Simulation summary

PBE+D3(BJ) run on monoclinic WMo₃S₆Se₂ (Pm), Bi atom occupying a S lattice site (BiS) (site 1 of 6), 8.33% Bi (remark: doubtful: the moment doesn't fit the electron count, so bands are partly filled on this k-mesh) finished: cell spin magnetic moment = 0.755 Bohr magnetons, maximum local spin moment = 0.109 Bohr magnetons
DFT (PBE) run on orthorhombic CoCuSi₂ (Pmc2₁), (0 1 0) slab, 5.8 Å film finished: γ_surf = 1.6 J m-2
DFT (PBE) run on monoclinic In₂GaAlN₄ (Pm), neutral Ga-on-Al antisite (GaAl), 32-atom cell, from the pure elements finished: E_f = 1.7 eV
DFT-LDA run on RuNi, (100) film, about 8 Å thick ({111} on the underlying cubic axes), with Co for the outermost Ni finished: vacuum work function = 5.4 eV
PBE0@PBE run on rhombohedral Sr₂OS (R3̄m), (112̄0) slab, 3.9 Å film finished: CBM depth below vacuum = 1.4 eV
RPBE run on hexagonal RhCo (P6̄m2), (112̄0) slab, 6.6 Å film (remark: doubtful: it includes the strain energy of another functional's geometry) finished: γ_surf = 2.3 J m-2
HSE06@PBE run on orthorhombic Cs₂SnBr₂I₄ (Imm2), (1 1 0) slab, 19.8 Å film finished: calculated smallest direct gap = 1.211 eV; vs measured: Cs2SnBr2I4 (alloy, Fm-3m): optical gap = 1.4 eV (film, UV-vis-NIR absorption edge)
SCAN run on orthorhombic Sr₂TiO₄ (strontium orthotitanate) (Fmmm), neutral missing Ti atom (VTi), under -2% of biaxial strain in the (110) plane (on the ordered crystal's own axes), 35-atom cell, from the pure elements (remark: doubtful: it includes the strain energy of another functional's geometry) finished: E_f = 15.6 eV